First-principles data

1. Fe2Ni4GeSi (P4/mmm), +1% biaxial strain in the (001) plane: PET-OMat-S (machine-learned potential) volume per atom 11 Å³ per atom
2. Pb2S5Te (C2/c): MACE-MPA-0 (machine-learned potential) volume per atom 26 Å³ per atom
3. AlO3Ti (R3c): MACE-MPA-0 (machine-learned potential) volume per atom 10 Å³ per atom
4. zinc telluride: WC volume per atom 28 Å³ per atom; vs lab value: volume 28.22 Å³/atom (diffraction)
5. HfS2Te2W (P-6m2), -2% biaxial strain in the (0001) plane: rev-vdW-DF2 volume per atom 23 Å³ per atom
6. 3R-molybdenum(IV) selenide: GFN1-xTB (tight binding) (remark: doubtful: it relaxed to a cell whose proportions differ from the given one's by over 8%) volume per atom 20 Å³ per atom
7. Ta3Nb4N7 (I4/mmm), -1% biaxial strain in the (001) plane: DFT (PBE) volume per atom 11 Å³ per atom
8. Fe2Mo2NbSc (Imm2): PW91 volume per atom 15 Å³ per atom
9. Ga4P3Sb (Amm2): LAK volume per atom 23 Å³ per atom
10. O4SbSc (P-4m2): MACE-MPA-0 (machine-learned potential) volume per atom 11 Å³ per atom
11. IrNi3Si8 (R-3m): PET-MAD-S 1.6 (machine-learned potential) volume per atom 14 Å³ per atom
12. FeNO2Sr (P4/mmm), -2% biaxial strain in the (001) plane: DFT (PBE) volume per atom 11 Å³ per atom
13. rutile tin(IV) oxide, +1.5% uniaxial strain along [001]: MACE-MPA-0 (machine-learned potential) volume per atom 13 Å³ per atom; vs lab value: unstrained SnO2 (P42/mnm): volume 11.92 Å³/atom (diffraction)
14. BiSbSe2Te (R3m), +1.2% biaxial strain in the (0001) plane: PBE+D3(BJ) volume per atom 29 Å³ per atom
15. Co2IrRh (R-3m): DFT (PBE) volume per atom 13 Å³ per atom
16. CsMgRbSe2 (P-4m2): DFT (r2SCAN) volume per atom 35 Å³ per atom
17. Zn2SeTe (P3m1), -0.75% biaxial strain in the (11-20) plane: PET-OMat-S (machine-learned potential) volume per atom 26 Å³ per atom
18. Cl2Gd2IN (Pbcn): PBE+U volume per atom 28 Å³ per atom
19. Co2GeV (Fm-3m), at 8 GPa: DFT (PBEsol) volume per atom 11 Å³ per atom
20. manganese metagermanate ilmenite: PET-OMat-S (machine-learned potential) volume per atom 11 Å³ per atom; vs lab value: MnGeO3 (Pbca): volume 12.07 Å³/atom (diffraction)
21. In8Te2Se3S3 (Cm): r2SCAN+D3(BJ) volume per atom 30 Å³ per atom
22. O4Sn3Zn (R3m), at 1 GPa: rev-vdW-DF2 volume per atom 17 Å³ per atom
23. BrPTi2 (P-6m2), -1% biaxial strain in the (0001) plane: DFT (PBE) volume per atom 17 Å³ per atom
24. B2 AuZn (Pm-3m): DFT (PBE) volume per atom 16 Å³ per atom; vs lab value: volume 15.48 Å³/atom (diffraction)